Computed values

1. In2ZnCa (I4/mcm, #140): r²SCAN+rVV10 width of the spectral range with hyperbolic behavior 0.00 eV, CIELAB chroma 2, L* 91, CIELAB red–green component 0.00, CIE b* 2, lowest principal plasma energy 5.39 eV
2. sulvanite-type Cu3TaSe4 (P-43m): r²SCAN ε_inf 6.56, frequency of the softest optical mode at the Brillouin-zone center 75 cm⁻¹, highest vibrational frequency 284 cm⁻¹
3. PaSi3 (Pm-3m), compare: mixture: RPBE against the same mixture energy above the competing-phase mixture (RPBE) -9 meV/atom
4. InBiTl2S4 (R-3m, #166): r²SCAN ε_inf 10.59, frequency of the softest optical mode at the Brillouin-zone center 30 cm⁻¹, highest optical phonon frequency for q → 0 including the nonanalytic term 267 cm⁻¹, average transverse effective charge of indium 4.27 e, greatest of the three principal refractive indices 3.37
5. rhombohedral perovskite GaLaO3: r²SCAN maximum eigenvalue of the hole effective-mass tensor 2.20 m₀, vertical energy spacing from the valence band edge to the next band below 0.72 eV, smallest vertical gap to the next band up among states near the conduction band edge 0.40 eV, smallest separation ΔE_min to the next band for near-edge hole states 0.16 eV
6. BiSBr (P4/nmm, #129): r²SCAN+rVV10 volume 30.2 Å³/atom [experimental value: BiSBr (Pnma): volume 26.00 Å³/atom (diffraction)]
7. Sb2AsO8P (P-1, #2): DD-r²SCANH with spin-orbit coupling Eg^dir − Eg (DD-r2SCANH) 0.24 eV
8. AlMg6ScB4 (P-6m2, #187), wavelength: 532, thickness: 10: PBEsol, from the optical spectrum Drude plasma frequency 5.48 eV
9. Li7Ba2Zn (Imm2): GGA-PBEsol volume 26.9 Å³/atom
10. TiMg3C (P4/mmm, #123): r²SCAN, from the optical spectrum Drude plasma frequency 3.85 eV
11. BeZn2O3 (Cmc21, #36): HSE net magnetization 0.00 Bohr magnetons per atom
12. BiNaP2Se6 (P21, #4): r²SCAN (remark: without LO-TO splitting) maximum zone-center phonon frequency (no LO-TO splitting) 507 cm⁻¹
13. Sr2BH4I3 (P3m1, #156): r²SCAN ρ_calc 3.62 g/cm3, ΔE vs. competing phases 1 meV/atom, E_coh 3.40 eV atom⁻¹
14. NaAs4O6Br (C2/m, #12): r²SCAN+rVV10 E_form -1.38 eV atom⁻¹
15. VCrO4 (Cmmm, #65): r²SCAN E_form -2.43 eV atom⁻¹
16. Al2Y (P63/mmc, #194): r²SCAN width of the spectral range with hyperbolic behavior 0.00 eV, CIELAB chroma 1, L* 80, CIELAB red–green component 1, CIE b* 0.00, lowest principal plasma energy 3.74 eV
17. GeS4 (I41/amd): r²SCAN+rVV10 calculated lowest direct bandgap 0.78 eV
18. HfPbO3 (R3c, #161): r²SCAN+rVV10 net magnetization 0.00 Bohr magnetons per atom
19. PbGeF4 (P4/nmm, #129): HSE calculated lowest direct bandgap 4.95 eV
20. Th2LiBN4 (Cm, #8): the learned potential PET-MAD, at its own relaxed structure and not DFT's V (MLIP-relaxed) 14.13 Å³/atom, formation energy (MLIP relaxation, no DFT) -1.473 eV atom⁻¹, energy above hull after MLIP-only relaxation 87 meV/atom
21. Mo2CClF (P3m1, #156): vdW-DF-cx net magnetization 0.00 Bohr magnetons per atom
22. AlCoZr (P-62m, #189): r²SCAN site magnetic moment (max.) 1.01 μ_B, magnetization 0.00 T, absolute value of the spin polarization at EF 0.0 %, energy of the lowest non-ferromagnetic order relative to the ferromagnetic state -34 meV per magnetic atom
23. AlInTe3 (Cc, #9): r²SCAN E_form -0.51 eV atom⁻¹
24. VTlO2F2 (Ama2, #40): HSE calculated bandgap 2.81 eV
25. K2InGaTe4 (I-42m): r²SCAN+rVV10 volume 32.8 Å³/atom
26. Ce3Te4 (I-43d): r²SCAN ρ_calc 6.81 g/cm3, ΔE vs. competing phases -8 meV/atom, E_coh 4.77 eV atom⁻¹, total density of states (TDOS) at EF 1.20 per eV per atom
27. BaLi2Te2 (I4/mmm, #139): r²SCAN volume 28.8 Å³/atom
28. WO3 (P4/nmm): r²SCAN+D4 ρ_calc 6.94 g/cm3, ΔE vs. competing phases 12 meV/atom [experimental value: WO3 (P21/c): density 7.16 g/cm³ (crystalline, approximate)]
29. Cd2CaP2 (P-3m1, #164): DD-r²SCANH with spin-orbit coupling calculated bandgap 1.78 eV [experimental value: band gap 1.58 eV (powder, photoluminescence)]
30. NiMgF4 (Cmmm, #65): PET-OMat isochoric thermal pressure coefficient γV (ML potential, 300 K) 3.22 MPa/K
31. La4H11 (I4/mmm, #139): r²SCAN+rVV10 E_form -0.72 eV atom⁻¹
32. BeScB (P-6m2, #187): PBEsol with the coupling to phonons γ 6.26 mJ/(mol K²)